Calculated properties

formula & space group & system & method & remark & result & observed \\
\hline
scheelite-type ScVO4 & I41/a & +1.5% biaxial strain in the (001) plane & PBEsol+U & - & cell volume per atom 10.6 A^3/atom & unstrained ScVO4 (I41/amd): volume = 11.79 Å³/atom (296 K, diffraction) \\
Ag2Cu3Al2 & C2/m & -3% uniaxial strain along [001] & vdW-DF & - & density of states within about 0.2 eV of the Fermi energy 0.270 states/eV per atom; energy relative to the unstrained structure 1.003 meV atom⁻¹; tension-positive uniaxial stress -0.511 GPa & - \\
Cr3WSb8 & P422 & -3.6% biaxial strain in the (110) plane & PET-OMat-S (machine-learned potential) & - & lowest optical-branch frequency at the BZ center (negative for an imaginary mode) 33.78 1/cm & - \\
Cd2Hg2Se2STe & Pm & - & vdW-DF2 & - & cell volume per atom 33.7 A^3/atom & - \\
Mo2S2SeTe & P3m1, No. 156 & - & r2SCAN & - & theoretical band-gap energy 0.00 eV & - \\
2H-VTe2 & P6_3/mmc, No. 194 & - & HSE03 & - & magnetic moment 0.33 μB per atom & - \\
In3Ga2P3Sb2 & R3m & +3% uniaxial strain along [1-100], other dimensions held & PBEsol & without LO-TO splitting & maximum zone-center phonon frequency (no LO-TO splitting) 334 1/cm & - \\
YNiGa & P-6m2, No. 187 & - & PBEsol & without LO-TO splitting & maximum zone-center phonon frequency (no LO-TO splitting) 231 1/cm & - \\
KCl & P6_3/mmc, No. 194 & - & PBEsol & - & cell volume per atom 37.6 A^3/atom & KCl (Fm-3m): volume = 31.15 Å³/atom (diffraction) \\
H & P6_3/mmc, No. 194 & under 2 GPa pressure & sX-LDA & without LO-TO splitting & maximum zone-center phonon frequency (no LO-TO splitting) 4492 1/cm & - \\
IrPtSi2 & Pmc2_1, No. 26 & - & PET-OMat-S (machine-learned potential) & without LO-TO splitting & maximum zone-center phonon frequency (no LO-TO splitting) 425 1/cm & - \\
KNO3 & R3m & +0.5% biaxial strain in the (10-10) plane & PBEsol & - & cell volume per atom 15.4 A^3/atom & unstrained KNO3 (R3m): volume = 15.53 Å³/atom (298 K, diffraction) \\
PbCd2SeTe2 & Cm & +1.5% uniaxial strain along [010] & PBEsol & without LO-TO splitting & maximum zone-center phonon frequency (no LO-TO splitting) 179 1/cm & - \\
MgCd2Zn2O5 & R3m, No. 160 & biaxial ε∥ = +2%, (10-10) plane & r2SCAN & - & cell volume per atom 13.7 A^3/atom & - \\
Te2Se & P6_3mc, No. 186 & +3% strain along [1-100], no Poisson relaxation & LDA & - & lowest optical-branch frequency at the BZ center (negative for an imaginary mode) 24.82 1/cm & - \\
BaSrGa4 & P6/mmm, No. 191 & - & HSE06 & doubtful: it includes the strain energy of another functional's geometry & ΔHf -0.52 eV/atom & - \\
Ba3AlO & Pm-3m, No. 221 & - & PBEsol & - & bulk modulus 37 GPa & - \\
tungstenite (WS2) & P6_3/mmc, No. 194 & uniaxial strain ∥ [11-20]: +0.75% & r2SCAN+D3(BJ) & - & cell volume per atom 18.1 A^3/atom & unstrained WS2 (P63/mmc): volume = 17.68 Å³/atom (diffraction) \\
BaTiO3 & R-3, No. 148 & - & PBEsol & - & ε(0) 17.5 & BaTiO3 (P4mm): static permittivity = 1700 (ceramic, 298 K) \\
HfZrSiP & R3m & - & PBEsol & - & density of states within about 0.2 eV of the Fermi energy 0.724 states/eV per atom; mean Fermi velocity ⟨vF⟩ 3.264 10⁵ m/s; Hill shear modulus 42.56 GPa; VRH Young's modulus 115.3 GPa; elastic stiffness c11 148.0 GPa; elastic stiffness c12 108.2 GPa & - \\
Pt2Mo-type VNi2 & Immm, No. 71 & biaxially strained by +1.6% in the (010) plane, cell otherwise fixed & MEAM (force field) & doubtful: it relaxed to a cell whose proportions differ from the given one's by over 8%; without LO-TO splitting & maximum zone-center phonon frequency (no LO-TO splitting) 361 1/cm & - \\
NaSnBr3 & Cmc2_1, No. 36 & - & GLLB-SC & - & electron effective mass m* 0.66 mₑ & - \\
AgCu & P4/nmm, No. 129 & - & PET-OMAD-S (machine-learned potential) & - & cell volume per atom 14.0 A^3/atom & - \\
GaN & R3m & at 7.5 GPa & MACE-MPA-0 (machine-learned potential) & - & cell volume per atom 11.2 A^3/atom & GaN (P63mc) at ambient pressure: volume = 11.52 Å³/atom (diffraction) \\
Ba4CaSe5 & R-3m & - & optB88-vdW & - & bulk modulus 40 GPa & - \\
La2SbAs & P4/mmm, No. 123 & - & PET-OMAD-S (machine-learned potential) & - & bulk modulus 69 GPa & - \\
Mg2CuAlSe4 & I-42m, No. 121 & biaxial ε∥ = -1.5%, (100) plane & r2SCAN+D4+SOC & - & cell volume per atom 23.4 A^3/atom & - \\
Ba2SrCaO4 & P2/m & +3.6% shear strain between [100] and [010] & PBEsol & - & theoretical lowest direct bandgap 2.224 eV & - \\
Al4NP3 & P3m1 & - & PBEsol & - & lowest optical-branch frequency at the BZ center (negative for an imaginary mode) 75.85 1/cm & - \\
CaLiScIn & F-43m & - & HSE06 & - & bulk modulus 42 GPa & - \\
Te4Sb3AsSe2 & Cm & - & HSE06+D3(BJ) & - & theoretical band-gap energy 0.30 eV & - \\
Zr4PtCu & I422, No. 97 & - & MACE-MPA-0 (machine-learned potential) & without LO-TO splitting & maximum zone-center phonon frequency (no LO-TO splitting) 204 1/cm & - \\